First-principles data

With HSE06, we obtain for LiCoC2O6 [R-3] a c33 of 119.6 GPa, a c44 of 28.06 GPa, a ν_VRH of 0.226, a polycrystalline longitudinal sound velocity of 6.888 km s⁻¹, a transverse acoustic velocity vT in polycrystalline form of 4.098 km s⁻¹ and a Debye temperature from elastic constants of 660.0 K.

Calculations on trigonal HfS₄Se₂Sn₂ [P-3m1, no. 164] with MACE-MPA-0+D3(BJ) (machine-learned potential) yield a K0 of 39 GPa.

Calculations on cubic Al₂La₆O [Fm-3m, no. 225] with HSE06 (remark: doubtful: it includes the strain energy of another functional's geometry) yield a heat of formation of -0.76 eV per atom.

With HSE06, we obtain for trigonal Se₃Te₅Ti₃W [P3m1, no. 156] (remark: doubtful: it includes the strain energy of another functional's geometry) a heat of formation of -0.72 eV per atom.

Calculations on monoclinic GeInS₃ [C2/m, no. 12] (external pressure of 1.5 GPa) with HSE06+D3(BJ) yield a calculated smallest valence-to-conduction band gap at the same k-point of 1.774 eV.

Calculations on trirutile O₆Ta₂V ((001) biaxial strain, ε = +2%) with r2SCANh (remark: not the ground state) yield a calculated Eg of 1.22 eV.

Calculations on cubic HgIn₂O₄ [Fd-3m, no. 227] with HSE06 yield a volume per atom of 14.3 A^3/atom.

Calculations on TaPt2Pd [Pmmn] (+1.6% biaxial strain in the (001) plane) with r2SCAN+rVV10 yield a density of states N(E) averaged over approximately EF ± 0.2 eV of 0.430 states/eV per atom.

Calculations on trigonal Au₄Cd₃Nb₂ [P-3m1, no. 164] (keeping the Zr₂Au₄Cd₃ lattice) with LDA yield a density of states N(E) averaged over approximately EF ± 0.2 eV of 0.628 states/eV per atom.

Calculations on KCoF3 [P4/mmm] (-0.75% uniaxial strain along [001]) with LDA yield a density of states N(E) averaged over approximately EF ± 0.4 eV of 0.721 states/eV per atom and a largest single-site spin moment (m_max) of 2.567 μ_B. As measured, unstrained KCoF3 (P4/mmm) has an ordered moment of 3.33 μB (powder, for Co, neutron diffraction).

With revTPSS, we obtain for trigonal NiO₆SSr [P312, no. 149] an orientationally averaged effective hole mass (harmonic average) of 2.514 mₑ.

With PET-OMAD-S (machine-learned potential), we obtain for Y5SiS4 [I4/m] (remark: without LO-TO splitting) a highest-frequency Γ mode without LO–TO splitting of 338 cm^-1.

With HSE06, we obtain for orthorhombic CdGaMgTi [Pmmm, no. 47] ((010) biaxial strain, ε = -0.5%) a density of states N(E) averaged over approximately EF ± 0.2 eV of 0.308 states/eV per atom and a mean Fermi speed of 6.316 10⁵ m/s.

With GGA-PBEsol, we obtain for orthorhombic Al₄Cu₃RhTa₄ [Amm2, no. 38] (external pressure of 10 GPa) a volume per atom of 13.8 A^3/atom.

With rev-vdW-DF2, we obtain for Fe2Zn3Ge [P63/mmc] a density of states N(E) averaged over approximately EF ± 0.4 eV of 0.620 states/eV per atom, a spin polarization around the Fermi energy of -66.70 % and a largest single-site spin moment (m_max) of 2.501 μ_B.

Calculations on rock salt NY ((111) biaxial strain, ε = -1.5%) with MACE-MPA-0+D3(BJ) (machine-learned potential) yield an E_strain of 7.950 meV atom⁻¹ and an average in-plane stress (tensile positive) of -6.024 GPa.